LaGa2 (P6/mmm), +0.75% biaxial strain in the (0001) plane
functional: GGA-PBEsol
cell volume per atom: 23.5 Å³ per atom
experiment: unstrained LaGa2 (P6/mmm): volume 23.72 Å³/atom (293 K, diffraction)

LaBiTi2O6 (P4/mmm)
functional: PET-OMat-S (machine-learned potential)
elastic constant C11: 296.8 GPa
elastic constant C12: 123.8 GPa
elastic constant C13: 122.7 GPa
elastic constant C33: 266.9 GPa
elastic constant C44: -65.95 GPa

3R-MoS2 (R3m)
functional: PBE+D3(BJ)
cell volume per atom: 17.2 Å³ per atom
experiment: volume 17.61 Å³/atom (diffraction)

Mg2SnGeO6 (R3), (0001)-plane biaxial strain: +1%
functional: rSCAN
harmonic average of the effective mass of holes over crystal directions: 2.027 m0

HfV2O6 (C2)
functional: GGA-PBEsol
ΔH_f: -2.64 eV atom⁻¹

Ti2SiGe (C2/m)
functional: r²SCAN
ΔH_f: -0.51 eV atom⁻¹

CsBaSb4 (Pm)
functional: PBE+D3
remark: doubtful: it includes the strain energy of another functional's geometry
ΔH_f: -0.52 eV atom⁻¹

platinum silicide (P2_13)
functional: GGA-PBE
ΔH_f: -0.47 eV atom⁻¹
experiment: PtSi (Pnma): formation enthalpy -120 kJ/mol (298.15 K)

Sn4GeSiO8 (P3m1)
functional: GGA-PBEsol
ΔH_f: -1.48 eV atom⁻¹

MnFeNi6 (P4/mmm), (110)-plane biaxial strain: -2.25%
functional: r²SCAN
magnetization M: 1.31 μB/atom

CdMnTe2 (R3m), uniaxial [11-20] strain of -2.25%
functional: SevenNet-0+D3(BJ) (machine-learned potential)
remark: not the ground state
ΔE vs. the undeformed cell: 0.935 meV atom⁻¹
uniaxial tensile stress (negative in compression): -0.464 GPa

TiReS4 (P-6m2)
functional: rev-vdW-DF2
unit cell dimension a: 3.289 angstrom
unit-cell parameter c: 11.33 angstrom
volumetric mass density: 5.668 g cm⁻³
avg. NN distance r_NN: 2.415 angstrom
shortest Ti–X distance (X in the first shell): 2.426 angstrom
longest Ti–X distance (X = first-shell neighbor): 2.426 angstrom

HfTaC2 (R-3m)
functional: MACE-MPA-0 (machine-learned potential)
cell volume per atom: 11.7 Å³ per atom

TaSnS4 (P-6m2)
functional: optB88-vdW
cell volume per atom: 21.3 Å³ per atom

TiMo3S8 (P-6m2)
functional: rVV10
G_VRH: 30.18 GPa
Young's modulus (Voigt–Reuss–Hill average): 76.53 GPa
elastic constant C11: 187.7 GPa
elastic constant C12: 57.91 GPa
elastic constant C13: 12.34 GPa
elastic constant C33: 56.00 GPa

IrPdGeSi (Pmn2_1)
functional: GGA-PBE
density of states within about 0.2 eV of the Fermi energy: 0.186 states/eV per atom

In2GaAlO6 (P-6m2)
functional: optB88-vdW
harmonic average of the effective mass of holes over crystal directions: 1.803 m0

zirconium tetrachloride (P2/c), uniaxial [010] strain of -1.5%
functional: LDA
remark: doubtful
electron band mass: 3.17 m0

KNaBr2 (P-3m1)
functional: rSCAN
remark: doubtful: it includes the strain energy of another functional's geometry
ΔH_f: -1.93 eV atom⁻¹

LiBaAs (P-6m2)
functional: r²SCAN
computed electronic band gap: 0.96 eV

PbAl2ZrO6 (I-42m), 20 GPa
functional: r²SCAN
volume strain ε_V: -7.875 %

Zn2SSe (R3m), uniaxial [0001] strain of +2.4%
functional: GGA-PBEsol
remark: doubtful
static dielectric constant ε_0: 9.9

PZT 50/50 (P4/mmm)
functional: GGA-PBE
remark: without LO-TO splitting
ω_max(Γ): 708 cm-1

Ga2AlSb3 (Cm)
functional: MACE-MPA-0 (machine-learned potential)
cell volume per atom: 29.8 Å³ per atom

Cu2ScAlO4 (P-3m1)
functional: r²SCAN
cell volume per atom: 11.3 Å³ per atom

2H delafossite silver aluminate, (0001)-plane biaxial strain: +3%
functional: SevenNet-l3i5+D3(BJ) (machine-learned potential)
cell volume per atom: 11.7 Å³ per atom
experiment: unstrained AgAlO2 (P63/mmc): volume 11.09 Å³/atom (diffraction)

arsenopyrite (iron arsenic sulfide), (001)-plane biaxial strain: -0.75%
functional: GGA-PBEsol
ΔE vs. the undeformed cell: 2.079 meV atom⁻¹
average in-plane normal stress (+ tensile, − compressive): -3.250 GPa

CoZnO2 (P-6m2)
functional: rigid-ion Morse (force field)
remark: doubtful: it relaxed to a cell whose proportions differ from the given one's by over 8%; without LO-TO splitting
ω_max(Γ): 626 cm-1

GeSi3O8 (Fmm2)
functional: vdW-DF-cx
electron band mass: 1.14 m0

alpha-AuTi3 (Pm-3m)
functional: revPBE
compression modulus: 125 GPa

Hf2ZrTiSi4 (Pm), (010)-plane biaxial strain: -1.6%
functional: GGA-PBE
density of states within about 0.2 eV of the Fermi energy: 0.244 states/eV per atom
ΔE vs. the undeformed cell: 7.790 meV atom⁻¹
average in-plane normal stress (+ tensile, − compressive): -4.754 GPa

zinc-blende GaN (F-43m)
functional: GGA-PBE
mean electronic dielectric constant ε_∞: 6.121
experiment: electronic permittivity 5.35 (zinc blende, single crystal, 300 K)